Calculated properties

## ErIS in Pmmn
r2SCAN+rVV10 results
mass per unit volume: 5.47 g/cc
energy above the lowest-energy combination of other phases: -15 meV per atom
experiment: ErIS (hexagonal): density 5.39 g/cm³ (X-ray density)

## AsTeCl in C2/m
r2SCAN+rVV10 results
E_form: -0.4 eV per atom

## F6Na2Th in P321
r²SCAN results
mass per unit volume: 5.54 g/cc
energy above the lowest-energy combination of other phases: -34 meV per atom
cohesion energy: 5.32 eV per atom

## AlAuGeSe4 in Pc
HSE results
calculated minimum direct band gap: 2.18 eV
calculated band gap in the presence of spin-orbit coupling: 2.12 eV

## CaNiO2 in Fd-3m
r2SCAN+U, averaged at 300 K results
⟨m_h*⟩: 1.49 m_e

## BrCl2Zr in Amm2
rev-vdW-DF2 results
mass per unit volume: 3.58 g/cc
DOS at the Fermi level: 0.196 per eV per atom

## BrILu2O2 in R-3m
rev-vdW-DF2 results
total magnetic moment per atom: 0.0 Bohr magnetons per atom

## BaSe6Ti3 in P-31m
GGA-PBEsol results
E_form: -1.4 eV per atom

## ordered Mg0.5Zn0.5O in I41/amd
GGA-PBE results
lightest principal electron mass: 0.271 m_e
effective electron mass m_n* in the direction of largest mass: 0.272 m_e
electron DOS mass: 0.266 m_e
energy separation to the next conduction band at the CBM: 3.25 eV
smallest principal effective mass of holes: 0.652 m_e
hole density-of-states effective mass: 5.267 m_e

## FMg3N3Zr in Pm-3m
r²SCAN results
B_0: 178 GPa

## Ag3CuS2 in I41/amd
r²SCAN results
V/N: 18 Å³ per atom
experiment: volume 18.41 Å³/atom (diffraction)

## FeILi2O6 in R-3
r2SCAN+U results
mass per unit volume: 4.86 g/cc
energy above the lowest-energy combination of other phases: 6 meV per atom